First-principles data

| Formula | Space group | System | Functional | Remark | Result | experimental value |
|---|---|---|---|---|---|---|
| ordered InP0.5As0.5 | R3m, no. 160 | (11-20)-oriented surface, film thickness 4.2 Å | DFT (PBEsol) | - | surface energy 0.50 J/m2 | - |
| GaAl2P3 | P3m1 | (11-20) surface, 3.9 Å film | HSE06@PBE | - | ionization energy 6.36 eV | - |
| Ga2AlP2As | P3m1, no. 156 | neutral As vacancy, calculated in a cell of 24 atoms | DFT (PBEsol) | - | mean outward shift of the defect site's first shell of neighbours -0.213 Å; largest shift of a host atom 0.227 Å | - |
| ordered ZnS0.5Se0.5 | P3m1, no. 156 | (11-20)-oriented surface, film thickness 7.8 Å | DFT (PBEsol) | - | surface energy 0.39 J/m2 | - |
| VW2Si6 | Immm, no. 71 | - | MACE-MPA-0 (machine-learned potential) | - | bulk modulus 266 GPa | - |
| RuCo5 | C2/m, no. 12 | (100)-oriented surface, film thickness 6.1 Å | DFT (PBEsol) | doubtful | density of states within about 0.2 eV of the Fermi level 1.620 states/eV per atom; spin polarisation near the Fermi level -32.89 % | - |
| BaCdPbO4 | I4mm | - | DFT (PBE) | - | volume 16.8 Å³/atom | - |
| platinum disulphide | P-3m1, no. 164 | two-dimensional (2D) nanosheet, layer count 1 | hybrid DFT (HSE06) | - | calculated smallest direct gap 2.870 eV | - |
| rocksalt zirconium(III) nitride | - | - | AM05 | - | density of states within about 0.2 eV of the Fermi level 0.334 states/eV per atom; mean Fermi velocity 10.18 10⁵ m/s | - |
| YScN2 | C2/m, no. 12 | - | DFT (PBEsol) | without LO-TO splitting | top optical phonon 610 cm-1 | - |
| YCd4SbS3O | Pmmm, no. 47 | - | DFT (PBE) | - | density 5.396 g/cm³; mean distance to the nearest neighbour 2.530 Å; lattice constant a 4.946 Å; lattice constant b 5.573 Å; lattice constant c 8.624 Å; mean distance from O to its 4 nearest neighbours 2.396 Å | - |
| Y2CH2 | P-3m1, no. 164 | (11-20)-oriented surface, film thickness 3.6 Å | DFT (r2SCAN) | - | electron affinity 1.50 eV | - |
| Li2AgP | P6_3/mmc, no. 194 | - | PET-OMat-S (machine-learned potential) | without LO-TO splitting | top optical phonon 454 cm-1 | - |
| CaZnO2 | P3m1, no. 156 | neutral Zn self-interstitial, calculated in a cell of 36 atoms | DFT (PBEsol) | - | largest shift of a host atom 2.096 Å | - |
| HfMoN2 | P-6m2, no. 187 | (11-20)-oriented surface, film thickness 5.4 Å | PET-MAD-S 1.6 (machine-learned potential) | - | surface energy 1.21 J/m2 | - |
| RuB2 | - | (100) film, about 7 Å thick, with Ir for the outermost Ru | r2SCAN+rVV10 | - | density of states within about 0.2 eV of the Fermi level 0.284 states/eV per atom | - |
| SrCdSnH2 | P3m1 | (11-20) surface, 14.2 Å film | RPBE | - | calculated band gap 0.43 eV | - |
| PtPdGeSi | Pmn2_1, no. 31 | (100)-oriented surface, film thickness 3.6 Å | DFT (PBE) | - | work function 4.77 eV | - |
| Eu2Cl3F | Pn-3m, no. 224 | - | DFT (PBE) | - | net moment 2.33 μB/atom | - |
| In2GaN2As | P3m1, no. 156 | - | DFT (PBEsol) | - | volume 17.5 Å³/atom | - |
| SrZn2Cu3 | P6/mmm, no. 191 | - | PET-OMAD-S (machine-learned potential) | - | elastic Debye temperature 289.4 K | - |
| WC-type molybdenum mononitride | P-6m2, no. 187 | (11-20)-oriented surface, film thickness 7.2 Å | DFT (PBE) | - | work function 4.33 eV | MoN (phase not stated): work function = 5.33 eV (capacitor top electrode material) |
| ordered Sn0.25Si0.75C | P3m1, no. 156 | - | HSE06@PBE | - | calculated widest gap near the Fermi level 1.953 eV; calculated gap between filled and empty levels 1.953 eV | - |
| In2PO5 | P-1, no. 2 | As-on-O substitution (site 1 of 5), 1 out of 20 | DFT (r2SCAN) | - | calculated widest gap near the Fermi level 0.961 eV; calculated gap between filled and empty levels 0.490 eV | - |
| HfSn2GeO8 | Immm, no. 71 | neutral Sn vacancy, calculated in a cell of 24 atoms | DFT (PBEsol) | - | net spin moment of the cell 4 μB; largest spin moment on one atom 0.730 μB | - |
| Hf3S4Se2 | - | Br-on-S substitution (site 1 of 2) in a sheet, 12.5% Br-doped | DFT (PBEsol) | doubtful | work function 4.88 eV | - |
| fluorite-type titanium(II) hydride | - | - | DFT (r2SCAN) | - | density of states within about 0.2 eV of the Fermi level 0.562 states/eV per atom; mean Fermi velocity 1.952 10⁵ m/s | - |
| cesium dichloroiodate | R-3m, no. 166 | (10-10)-oriented surface, film thickness 7.2 Å | DFT (r2SCAN) | - | electron affinity 3.66 eV | - |
| L12 FePd3 | Pm-3m, no. 221 | - | DFT (PBE) | - | net moment 1.08 μB/atom | saturation moment per atom = 1.09 μB (Cu3Au type, 0 K, ordered state) |
| potassium chromium disulfide | R-3m, no. 166 | neutral S self-interstitial, calculated in a cell of 28 atoms | SCAN | - | net spin moment of the cell 21 μB; largest spin moment on one atom 3.032 μB | - |
| SrHfTe6 | Amm2, no. 38 | two-dimensional (2D) nanosheet, layer count 1 | DFT (LDA) | - | density of states within about 0.2 eV of the Fermi level 0.355 states/eV per atom | - |
| L10 CoPt | - | - | DFT (PBE) | - | lattice constant a 2.691 Å; lattice constant c 3.726 Å; density 15.63 g/cm³; mean distance to the nearest neighbour 2.663 Å; shortest distance between two atoms 2.663 Å | a = 2.691, c = 3.684 Å (diffraction); CoPt (phase not stated): density = 15.74 g/cm³ (annealed, partially ordered) |